Computed values

PET-OMat-S (machine-learned potential) run on MgF2 (P63/mmc) finished: cell volume per atom = 13.5 Å³/atom; vs measured: MgF2 (P42/mnm): volume = 10.73 Å³/atom (diffraction)
GGA-PBEsol run on NiAs-type chromium monoantimonide, at 5 GPa finished: cell volume per atom = 18.4 Å³/atom; vs measured: CrSb (P63/mmc) at ambient pressure: volume = 19.88 Å³/atom (diffraction)
PBE+U run on Ca1 Hf2 O6 Sr1 (Imm2) finished: cell volume per atom = 13.6 Å³/atom
GGA-PBEsol run on FeB-type hafnium monosilicide finished: cell volume per atom = 16.8 Å³/atom; vs measured: volume = 16.97 Å³/atom (diffraction)
PBE+D4 run on ordered In0.5Ga0.5As (R-3m), -0.8% biaxial strain in the (0001) plane finished: cell volume per atom = 20.8 Å³/atom
PET-OMat-S+D3(BJ) (machine-learned potential) run on cubic indium monophosphide (F-43m), -2% biaxial strain in the (001) plane finished: cell volume per atom = 25.1 Å³/atom; vs measured: unstrained InP (F-43m): volume = 25.41 Å³/atom (diffraction)
AM05 run on Nb2CAl MAX phase finished: cell volume per atom = 14.4 Å³/atom
GGA-PBE run on Ba1 Hf1 Sb2 (I4/mmm) finished: cell volume per atom = 33.0 Å³/atom
GGA-PBE run on aluminum orthotantalate (C2/m), -0.75% biaxial strain in the (001) plane finished: cell volume per atom = 12.0 Å³/atom; vs measured: unstrained AlTaO4 (C2/m): volume = 11.73 Å³/atom (diffraction)
PET-OMAD-S (machine-learned potential) run on orthorhombic Ni3Sb, -1% uniaxial strain along [001] finished: cell volume per atom = 12.4 Å³/atom; vs measured: unstrained Ni3Sb (Pmmn): volume = 13.02 Å³/atom (diffraction)
PET-MAD-S 1.6 (machine-learned potential) run on N5 Sc4 Y1 (Immm), -3% biaxial strain in the (100) plane finished: cell volume per atom = 11.4 Å³/atom
r²SCAN run on ordered Ta0.5Nb0.5O2 (Pmmm), +1% uniaxial strain along [010] finished: cell volume per atom = 11.9 Å³/atom
r²SCAN run on Mo2Ru2CP3 (P3m1), +1.5% biaxial strain in the (0001) plane finished: cell volume per atom = 13.4 Å³/atom
GGA-PBE run on diindium trioxide (Pbcn) finished: cell volume per atom = 12.9 Å³/atom; vs measured: In2O3 (R-3c): volume = 12.61 Å³/atom (diffraction)
rev-vdW-DF2 run on Re1 S4 W1 (P-6m2) finished: cell volume per atom = 17.8 Å³/atom
CHGNet 0.3.0 (machine-learned potential) run on AlB7N8 (Cm), +1% biaxial strain in the (001) plane finished: cell volume per atom = 6.5 Å³/atom